Computed values

VS2 (space group P63mc, No. 186), Bi_V, 1 out of 8
functional: DFT-LDA
density of states within about 0.4 eV of the Fermi level: 0.676 states/eV per atom
spin polarisation near the Fermi level: 20.23 %
net spin moment of the cell: 3.97 μB
largest spin moment on one atom: 0.992 μB

PdIrCa2N2 (space group Pmmm, No. 47)
functional: r2SCAN meta-GGA
density of states within about 0.4 eV of the Fermi level: 0.389 states/eV per atom

LaMg2Si2 (space group P4/mmm, No. 123), Pb_Si, 1 out of 16
functional: HSE06 hybrid DFT
density of states within about 0.4 eV of the Fermi level: 0.276 states/eV per atom

ZnGeSe (space group P3m1, No. 156)
functional: DFT (PBEsol)
density of states within about 0.4 eV of the Fermi level: 0.335 states/eV per atom

Si5C (space group P-3m1), neutral Si vacancy (site 2 of 5), 36-atom cell
functional: HSE06 hybrid DFT
density of states within about 0.4 eV of the Fermi level: 0.109 states/eV per atom

SnPd9Hf2 (space group P4/mmm, No. 123), Pd_Hf[0], 24-atom host supercell
functional: HSE06 hybrid DFT
density of states within about 0.4 eV of the Fermi level: 0.284 states/eV per atom

AgPtZr4 (space group P4/mmm, No. 123), Ag_Zr[0] (14-fold site), 24-atom host supercell
functional: DFT (PBEsol)
density of states within about 0.4 eV of the Fermi level: 0.772 states/eV per atom

TaSe3 (space group P21/m, No. 11), Sr_Ta (site 1 of 2), 1 out of 12
functional: rVV10
density of states within about 0.4 eV of the Fermi level: 0.220 states/eV per atom

SrCaAuSi3 (space group Fmmm), Pt substituting for Au, 1 in 4
functional: BEEF-vdW
density of states within about 0.4 eV of the Fermi level: 0.274 states/eV per atom

Nb3Ru5B2 (space group P4/mbm), neutral Nb-on-Ru antisite (4-fold site), 40-atom cell
functional: BEEF-vdW
density of states within about 0.4 eV of the Fermi level: 0.390 states/eV per atom

6R-TaSe2 (space group R3m), Co substituting for Ta (site 2 of 2), 1 in 8
functional: rVV10
density of states within about 0.4 eV of the Fermi level: 0.426 states/eV per atom

PbCuYbSe3 (space group Cmcm, No. 63)
functional: MS-B86bl
density of states within about 0.4 eV of the Fermi level: 0.664 states/eV per atom

SnZn4Ag3Sr2 (space group P-4m2, No. 115), V_Sr[0], 30-atom host supercell
functional: r2SCAN meta-GGA
density of states within about 0.4 eV of the Fermi level: 0.394 states/eV per atom

SnIn6Ca (space group P4/mmm, No. 123), V_In[0] (site 2 of 2), 32-atom host supercell
functional: r2SCAN meta-GGA
density of states within about 0.4 eV of the Fermi level: 0.428 states/eV per atom

ZnAgYLa (space group P4mm, No. 99)
functional: r2SCAN meta-GGA
density of states within about 0.4 eV of the Fermi level: 0.859 states/eV per atom

Mn5Ge3 (space group Im-3m)
functional: optB86b-vdW+SOC
density of states within about 0.4 eV of the Fermi level: 0.996 states/eV per atom
largest spin moment on one atom: 2.095 μB
largest orbital moment on one atom, in size: 0.024 μB
lab value: Mn5Ge3 (P63/mcm): ordered moment 3.32 μB (for Mn, roughly, the larger of two Mn sites, at 5 K, by neutron diffraction, on a powder)

Nb2Cr2C3Si (space group P3m1, No. 156), Sn_Si (12-fold site), dopant: Sn, 25%
functional: r2SCAN meta-GGA
density of states within about 0.4 eV of the Fermi level: 0.438 states/eV per atom
spin polarisation near the Fermi level: 24.76 %
net spin moment of the cell: 17.22 μB
largest spin moment on one atom: 2.202 μB

Ir8ZrY3 (space group Cm, No. 8), Hf_Y (next to 12 Ir, 1 Y and 3 Zr), 1 out of 9
functional: vdW-DF-C09
density of states within about 0.4 eV of the Fermi level: 0.739 states/eV per atom

Al11RuY (space group C2/m, No. 12), Sc_Y, 1 out of 4
functional: HSE06 hybrid DFT
density of states within about 0.4 eV of the Fermi level: 0.352 states/eV per atom

La8P3NS3 (space group R-3m), Te substituting for S, 1 in 6
functional: r²SCAN+SOC
density of states within about 0.4 eV of the Fermi level: 0.604 states/eV per atom

MgAgCuIn (space group F-43m), Ga substituting for In, 1 in 8
functional: sX-LDA
density of states within about 0.4 eV of the Fermi level: 0.204 states/eV per atom

Ba2CuWO6 (space group I4/mmm), neutral O interstitial, 30-atom cell
functional: DFT (PBEsol)
density of states within about 0.4 eV of the Fermi level: 0.174 states/eV per atom
spin polarisation near the Fermi level: -58.71 %
net spin moment of the cell: 2.998 μB
largest spin moment on one atom: 0.745 μB

Lu5Ge3C (space group P63/mcm, No. 193)
functional: DFT (PBEsol)
density of states within about 0.4 eV of the Fermi level: 0.525 states/eV per atom

Ag7Pd2Ca3 (space group C2/m, No. 12)
functional: DFT (PBEsol)
density of states within about 0.4 eV of the Fermi level: 0.402 states/eV per atom

Rh8Ir (space group I4/mmm, No. 139)
functional: DFT (PBEsol)
density of states within about 0.4 eV of the Fermi level: 1.278 states/eV per atom

BaZnIn4 (space group Cmcm)
functional: HSE12s
remark: doubtful
density of states within about 0.4 eV of the Fermi level: 0.326 states/eV per atom

BiCu2Pd9 (space group P4/mmm, No. 123), V_Pd[0] (site 3 of 4), 24-atom host supercell
functional: DFT (PBEsol)
density of states within about 0.4 eV of the Fermi level: 0.852 states/eV per atom

LaPt5Sb (space group P-1)
functional: BEEF-vdW
density of states within about 0.4 eV of the Fermi level: 0.543 states/eV per atom

Zn10YCa (space group Pmmm, No. 47), Hg_Zn (site 2 of 5), 1 out of 20
functional: DFT-LDA
density of states within about 0.4 eV of the Fermi level: 0.326 states/eV per atom

Al3Ni2CoRu2 (space group R3m, No. 160), V_Ru[0] (8-fold site), 32-atom host supercell
functional: N12
density of states within about 0.4 eV of the Fermi level: 0.796 states/eV per atom
spin polarisation near the Fermi level: -37.98 %
net spin moment of the cell: 8.497 μB
largest spin moment on one atom: 1.503 μB

HfSc2N3 (space group P-3m1, No. 164), C_N (next to 3 Hf and 3 Sc), 1 out of 12
functional: DFT-LDA
density of states within about 0.4 eV of the Fermi level: 0.161 states/eV per atom

Os4Mo4V3Ta5 (space group P-43m, No. 215)
functional: DFT (PBEsol)
density of states within about 0.4 eV of the Fermi level: 0.455 states/eV per atom
energy of mixing from Ta2MoOs and V2MoOs in the Fm-3m structure: 41.46 meV/atom